LaRuAl3 (Pm-3m, no. 221) was studied in hybrid DFT (HSE06) (remark: doubtful: it includes the strain energy of another functional's geometry), where its ΔEf equals -0.67 eV per atom.

Hf2Pd2Ni2ZnGa (P-4m2, no. 115) (superlattice with a 2 + 2 repeat) was studied in hybrid DFT (HSE06) (remark: doubtful: it includes the strain energy of another functional's geometry), where its ΔEf equals -0.65 eV per atom.

Within PBEsol+D3(BJ)-ATM, SrCuAlN (P4/nmm, no. 129) is found to have a ΔEf of -0.56 eV per atom.

Pd2AgSn (Fm-3m, no. 225) was studied in PET-MAD-S 1.6 (machine-learned potential), where its ΔEf equals -0.38 eV per atom.

Within PET-OMat-S (machine-learned potential), MnCoFe2Al8 (P4/mmm, no. 123) (superlattice with a 1 + 1 repeat) is found to have a ΔEf of -0.35 eV per atom.

Within DFT (r2SCAN), SrCaMgH6 (P-3m1, no. 164) (superlattice with a 2 + 2 repeat) is found to have a ΔEf of -0.51 eV per atom.

NbGeO4 (Cmmm, no. 65) (superlattice with a 1 + 1 repeat) was studied in MACE-MPA-0 (machine-learned potential), where its ΔEf equals -2.16 eV per atom.

TiPt2S6 (R-3, no. 148) was studied in rev-vdW-DF2, where its ΔEf equals -0.74 eV per atom.

HfMn2Co2Zn (Imm2, no. 44) (superlattice with a 1 + 1 repeat) was studied in DFT (r2SCAN) (remark: not the ground state; doubtful: it relaxed to a cell whose proportions differ from the given one's by over 8%), where its ΔEf equals -0.15 eV per atom.

Li2Lu2Pd2SiGe (R3m, no. 160) (superlattice with a 1 + 1 repeat) was studied in DFT (LDA) (remark: doubtful: it includes the strain energy of another functional's geometry), where its ΔEf equals -0.76 eV per atom.

Within DFT-PBEsol, LaFePdSb2 (P4/nmm, no. 129) is found to have a ΔEf of -0.68 eV per atom.

When V2AlC (P63/mmc) is measured, the formation enthalpy is -188.3 kJ/mol, or -0.4879 eV/atom (298 K, from measured equilibrium temperature). Within PET-MAD-S 1.6 (machine-learned potential), V2AlC MAX phase (P63/mmc) is found to have a ΔEf of -0.61 eV per atom.